Simulation summary

1. cubic Cu1 Ru2 W1 (space group No. 225): DFT (LDA) volume 13.3 Å^3/atom
2. beta-Ga₂O₃, +3% (010) biaxial strain, out-of-plane dimension fixed: GFN1-xTB (tight binding) E(ε) − E(0) 16.51 meV/atom, half-trace of the in-plane stress tensor (compression negative) 7.299 GPa
3. Ag4CuAu3Bi4 (space group I-42m): MS-B86bl N(E) within ~0.4 eV of E_F 0.311 states/eV per atom
4. orthorhombic La1 Ni1 O3 (space group No. 74): r²SCAN-L N(E) within ~0.2 eV of E_F 0.307 states/eV per atom
5. tetragonal Ag1 Al1 Ni2 O4 (space group No. 121), cell parameters taken from AgZn₂AlO₄: DFT-r2SCAN maximum site-projected spin moment 1.598 Bohr magnetons
6. rutile SnO2 (space group P42/mnm), -2.4% biaxial strain in the (100) plane: DFT-PBEsol volume 12.0 Å^3/atom; vs expt.: unstrained SnO2 (P42/mnm): volume 11.92 Å³/atom (diffraction)
7. Mn2PdGe (space group P4/mmm): r²SCAN+rVV10 magnetic moment 2.01 μ_B/atom
8. tetragonal I1 N1 Zr1 (space group No. 129): DFT-PBEsol calculated min. direct gap 1.656 eV
9. MoSi2-type Zr₂Pd (space group No. 139): vdW-DF-cx lowest q = 0 optical phonon frequency ν_opt (minus sign if imaginary) 127.8 cm^-1
10. trigonal S1 Se3 Zn4 (space group No. 156), under 6 GPa: DFT-PBEsol calculated min. direct gap 1.620 eV
11. monoclinic Rh2 Ru4 Ta1 W1 (space group No. 12): DFT-HSE06 N(E) within ~0.2 eV of E_F 0.642 states/eV per atom
12. trigonal C1 Cu2 N1 V4 (space group No. 164): DFT-PBEsol C33 306.0 GPa, C44 63.22 GPa, Poisson's ratio (Hill) 0.321, speed of sound (longitudinal, polycrystalline) 6.734 km/s, polycrystalline transverse sound velocity 3.456 km/s, θ_D from elastic constants 517.8 K
13. MgV2S4 (space group C2/m): SOGGA N(E) within ~0.2 eV of E_F 0.454 states/eV per atom
14. orthorhombic F1 O2 Pd1 (space group No. 20): DFT-r2SCAN lowest q = 0 optical phonon frequency ν_opt (minus sign if imaginary) 126.3 cm^-1
15. LaScC (space group Pmmn): DFT-PBEsol lowest q = 0 optical phonon frequency ν_opt (minus sign if imaginary) 69.39 cm^-1, electron-phonon coupling parameter 0.790, electronic mean free path at T = 300 K 2.053 nm
16. tetragonal Pt8 Ta1 (space group No. 139), -0.8% axial strain in the [100] direction: EAM (force field) (remark: without LO-TO splitting) highest-frequency Γ mode without LO–TO splitting 147 cm^-1